First-principles data

Within r2SCAN, Ba1 Mn1 O3 (R3m, rhombohedral) (+1.5% biaxial strain in the (0001) plane) is found to have a volume of 13.2 Å³/atom. In experiments on unstrained Ba1 Mn1 O3 (P63/mmc), the volume is 13.54 Å³/atom (diffraction).

Ba2 Fe1 O6 Ta1 (P4/mmm, tetragonal) was studied in PET-OMat-S (machine-learned potential), where its volume equals 13.9 Å³/atom.

C1 N1 Nb1 Ti1 (R3m, rhombohedral) was studied in PBEsol, where its volume equals 10.2 Å³/atom.

Within PET-MAD-S 1.6 (machine-learned potential), C3 N3 Nb5 Ti1 (Cm, monoclinic) is found to have a volume of 10.9 Å³/atom.

MnNiAlSn (F-43m) was studied in AM05, where its volume equals 14.9 Å³/atom.

S8 Sn3 Ti1 (R3̄m, rhombohedral) was studied in PBE, where its volume equals 23.5 Å³/atom.

F3 N3 Pb2 Ti2 (Pmmm, orthorhombic) was studied in PBE, where its volume equals 13.5 Å³/atom.

Within PBEsol, MgZn2O3 (P63mc) is found to have a volume of 11.9 Å³/atom.

Within TPSS, HfSiC2 (R3m) is found to have a volume of 13.2 Å³/atom.

VTaNbC3 (P-3m1) (P-3m1 order with 33% unlike pairs) was studied in PBEsol, where its volume equals 10.3 Å³/atom.

Ba4 O6 Pd1 (R3̄c, rhombohedral) (+1.6% biaxial strain in the (10-10) plane) was studied in PBE, where its volume equals 18.1 Å³/atom.

Within PBE, F2 Li1 Mn2 N2 (Cm, monoclinic) (+1% biaxial strain in the (001) plane) (remark: not the ground state) is found to have a volume of 11.8 Å³/atom.

Within PBE+U, EuMn2C2 (Fddd) is found to have a volume of 12.2 Å³/atom.

Within PET-MAD-S 1.6 (machine-learned potential), Al4 Cu1 Pt1 (Cmmm, orthorhombic) (at 12 GPa) is found to have a volume of 15.3 Å³/atom.

Within SevenNet-l3i5 (machine-learned potential), rock-salt SnTe (Fm3̄m, cubic) is found to have a volume of 33.0 Å³/atom. In the lab, it shows a volume of 31.45 Å³/atom (diffraction).

Within r2SCAN, PbAl2HfO6 (I-42m) is found to have a volume of 10.3 Å³/atom.